Calculations on orthorhombic K2Zn3Cd5P2As4 (Fmm2) with HSE06 yield an atomic volume of 25 Å³ per atom. With vdW-DF, we obtain for monoclinic VSeS (Pm) a magnetization M of 0.3 μB/atom. Calculations on cubic ZrTiCo2 (Fm-3m) (biaxially strained by -2.4% in the (111) plane, cell otherwise fixed) with LDA yield a magnetization M of 0.0 μB/atom. With r2SCAN, we obtain for α-MoB2 (P6/mmm) (-1% [1-100] uniaxial strain) an atomic volume of 9 Å³ per atom. When unstrained MoB2 (P6/mmm) is measured, the volume is 8.36 Å³/atom (diffraction).